Computed values

Experiment gives Ag2S (P21/c) an electron mass of 0.45 m_e. When disilver sulfide in Pn-3m is calculated with r2SCAN+D3(BJ), the conduction-band effective mass is 0.36 m_e. When Ba2YNbO6 (Fm-3m) is measured, the volume is 14.99 Å³/atom (diffraction). When cubic double perovskite barium yttrium niobate is calculated with PET-OMAD-S (machine-learned potential), the V/N is 14.9 Å3/atom.